Simulation summary

Task: estimate the DFT-r2SCAN result for orthorhombic YCoAl2 intermetallic (Cmcm, no. 63) (remark: metallic, and in good metals electrons carry most of the heat).
Answer: electronic heat conductivity λ_e at 300 K by the Wiedemann–Franz–Lorenz law 20 W/m·K, bulk modulus divided by modulus of rigidity 1.85, longitudinal acoustic velocity 5.88 km s⁻¹, transverse speed of sound 3.30 km s⁻¹, mean sound velocity v_m 3.67 km s⁻¹, Θ_D 420 K and theoretical minimum κ_L 1.0 W/m·K

Q: What does DFT-r2SCAN give for MoP (I41md) (remark: metallic, and in good metals electrons carry most of the heat)?
A: The electronic heat conductivity λ_e at 300 K by the Wiedemann–Franz–Lorenz law is 26 W/m·K, the bulk modulus divided by modulus of rigidity is 1.86, the longitudinal acoustic velocity is 7.37 km s⁻¹, the transverse speed of sound is 4.12 km s⁻¹, the mean sound velocity v_m is 4.59 km s⁻¹, the Θ_D is 561 K and the theoretical minimum κ_L is 1.5 W/m·K.
As measured, MoP (hexagonal WC-type, P-6m2) has a Debye temperature of 573 K (single crystal, calorimetric, specific heat).